Computed values

## gallium monosulfide, two-dimensional structure, on the lattice of GaSe
rSCAN results
electron affinity: 4.46 eV

## ScNbCS (R3m), -2.4% uniaxial strain along [0001]
GGA-PBE results
electronic DOS in a window of about ±0.2 eV centered on the Fermi energy: 0.300 states/eV per atom
mean Fermi speed: 3.341 10⁵ m/s

## nickel gold antimonide (Ni2AuSb) (Fm-3m)
PW91 results
calculated band gap: 0.00 eV

## scandium silver selenide (ScAgSe2) (P2_12_12_1)
GGA-PBEsol results
reciprocal of the direction-averaged inverse hole effective mass: 0.469 m_0

## VHf7Si8 (Pmmm)
PET-OMAD-S (machine-learned potential) results
lowest zone-centre optic mode frequency (negative when imaginary): -62.44 cm^-1

## tungsten molybdenum nitride (WMo2N3) (C2/m)
PET-MAD-S 1.6 (machine-learned potential) results
polycrystalline shear modulus in the Voigt-Reuss-Hill approximation: 174.4 GPa
isotropic Young's modulus in the Voigt–Reuss–Hill (VRH) scheme: 440.8 GPa

## cesium sodium chromium fluoride (Cs2NaCrF6) (Fm-3m)
DFT-LDA results
calculated band gap: 1.74 eV

## Mn-Fe-Pt-Ni compound MnFe2Pt2Ni7 (Pmmm), +2% uniaxial strain along [001], other dimensions held
GGA-PBE results
magnetic moment: 1.21 μB per atom

## indium aluminum phosphide (In3Al2P5) (I-4m2), -2% biaxial strain in the (001) plane
revPBE+D3 results
calculated min. direct gap: 1.394 eV
experimental value: In3Al2P5 (alloy, P63mc): band gap = 2.23 eV (nanostructure, 300 K, photoluminescence)

## titanium disulphide (P-3m1)
GFN1-xTB (tight binding) results
remark: doubtful: it relaxed to a cell whose proportions differ from the given one's by over 8%
lowest zone-centre optic mode frequency (negative when imaginary): 223.5 cm^-1

## Ag-Co compound AgCo (R-3m)
GGA-PBEsol results
electronic DOS in a window of about ±0.2 eV centered on the Fermi energy: 1.133 states/eV per atom
mean Fermi speed: 3.242 10⁵ m/s
spin polarization around the Fermi energy: -73.98 %
maximum local spin moment: 1.759 μ_B

## Cu2CdSnO4 (C2/m), -2.4% biaxial strain in the (100) plane
PBE+D3 results
E_strained − E_unstrained: 8.360 meV per atom
average in-plane stress (σxx + σyy)/2 (tensile > 0): -4.008 GPa

## BaPbHf2O6 (P4/mmm)
HSE06 hybrid DFT results
calculated band gap: 4.76 eV

## PtMoSe3Te, sheet
GGA-PBEsol results
remark: doubtful
electron affinity: 5.15 eV

## palladium tin antimonide (PdSnSb2) (R3m), on the lattice of NiSnSb2
GGA-PBEsol results
average nearest-neighbour interatomic distance: 2.567 Å
⟨d⟩ from the Pd site to its 4 NNs: 2.508 Å

## Pb2SSe (R-3m)
r2SCAN meta-GGA results
volume per atom: 28.0 A^3/atom

## GeRb4S4 (P-43m)
HSE06@PBE results
calculated band gap: 3.36 eV

## tantalum tungsten molybdenum sulfide (TaW2MoS8) (Pmm2), +6.75% shear strain between [100] and [001]
GFN1-xTB (tight binding) results
electronic DOS in a window of about ±0.4 eV centered on the Fermi energy: 0.279 states/eV per atom
E_strained − E_unstrained: 16.24 meV per atom
shear stress σs: 4.560 GPa

## tantalum palladium sulfide (Ta2PdS6), two-dimensional structure, +3.2% biaxial strain in its plane
DFT-LDA results
work function φ: 5.81 eV

## SeTeZr (P6_3mc)
DFT-LDA results
remark: doubtful
electronic DOS in a window of about ±0.2 eV centered on the Fermi energy: 0.226 states/eV per atom

## S3TeW2 (P3m1), -1% uniaxial strain along [1-100]
rev-vdW-DF2 results
reciprocal of the direction-averaged inverse hole effective mass: 0.893 m_0
E_strained − E_unstrained: 1.343 meV per atom
stress along the uniaxial loading direction (positive for tension): -2.111 GPa

## Fe-Co-Pd compound FeCoPd (I4mm)
GGA-PBEsol results
remark: doubtful
c-axis length: 9.965 Å

## Co3GeSi2Ti3 (P-62m), +2% uniaxial strain along [1-100]
SCAN results
remark: doubtful
volume per atom: 13.0 A^3/atom

## Cl2CuH4O2 (C2/m)
GGA-PBEsol results
remark: not the ground state
magnetic moment: 0.11 μB per atom